Simulation summary

DFT (LDA) run on ordered As2S1.5Te1.5, nanosheet (remark: doubtful) finished: electron affinity = 4.92 eV
hybrid DFT (HSE06) run on SrAgAs (I4_1md) (remark: without LO-TO splitting) finished: highest zone-center phonon = 194 cm-1
r2SCAN+D3(BJ)-ATM run on Ti2MoGe2 (P4/mbm) finished: volume = 15.4 Å³/atom
hybrid DFT (HSE06) run on ordered CdS0.6Te0.4 (Imm2), -0.75% biaxial strain in the (010) plane finished: longest distance from Cd to its first shell of neighbours = 2.828 Å, strain normal to the (010) plane = 0.690 %
r2SCAN+rVV10 run on TiSnPtTe6 (Cm) finished: mean distance from the Te site to its 3 nearest neighbours = 2.817 Å
DFT-PBEsol run on ordered MnGa0.2Al0.8 (P4/mmm) finished: formation energy = -0.18 eV/atom
DFT-PBEsol run on MoZrTi2O8 (P422), at 3 GPa finished: volume = 9.9 Å³/atom
DFT-PBEsol run on L12 TaCo3 (Pm-3m), +1.5% uniaxial strain along [111] finished: volume = 11.6 Å³/atom [experiment: unstrained TaCo3 (Pm-3m): volume 12.36 Å³/atom (diffraction)]
vdW-DF3-opt1 run on TaPd (Pm-3m) finished: formation energy = -0.02 eV/atom
DFT (r2SCAN) run on U4Ir4TlIn (P4/m), +0.75% biaxial strain in the (001) plane finished: density of states within about 0.2 eV of the Fermi level = 1.205 states/eV per atom, spin polarisation near the Fermi level = 46.21 %, largest spin moment on one atom = 1.829 μB
optB88-vdW run on Ti5Mo3C2N2 (C2), +2.25% shear strain between [100] and [010] finished: density of states within about 0.4 eV of the Fermi level = 0.632 states/eV per atom
SCAN run on ordered Mg0.25Cd0.75Se0.25Te0.75 (P3m1) finished: hole mass (harmonic mean over directions) = 0.283 m_e, median energy of the optical transitions = 4.804 eV
DFT (r2SCAN) run on VC (P63/mmc), started as NiAs type finished: volume = 9.3 Å³/atom [experiment: VC (Fm-3m): volume 9.14 Å³/atom (diffraction)]
DFT (r2SCAN) run on W2MoSiC4 (P3m1), -3% biaxial strain in the (0001) plane, other dimensions held finished: calculated band gap = 0.00 eV
PET-MAD-S 1.6 (machine-learned potential) run on Au3Ga2 (P-3m1) finished: volume = 19.0 Å³/atom
MACE-MPA-0 (machine-learned potential) run on HgSnBi2 (Fm-3m) finished: volume = 29.0 Å³/atom
DFT (r2SCAN) run on CuAg3Hg2Si2S8 (P1), at 1 GPa finished: calculated smallest direct gap = 0.800 eV
DFT (r2SCAN) run on ZrCo7 (P-6m2) (remark: without LO-TO splitting) finished: highest zone-center phonon = 282 cm-1
DFT-PBEsol run on Sc4RuAu2Ga (R-3m) finished: bulk modulus = 117 GPa
HSEsol run on TiCo6Al5 (Cmmm) finished: calculated band gap = 0.00 eV
DFT (LDA) run on AuAlGeSe4 (I-4), on the lattice of AuAlSiSe4 finished: electron effective mass = 0.11 m_e
MN15-L run on Se2S (P21), at 8 GPa finished: calculated smallest direct gap = 1.929 eV
DFT (r2SCAN) run on Lu3Pb7 (Cmmm) finished: lowest optical phonon at the zone centre (negative if imaginary) = 24.19 cm⁻¹
DFT-PBEsol run on MnFe2In (P4/mmm) finished: formation energy = 0.22 eV/atom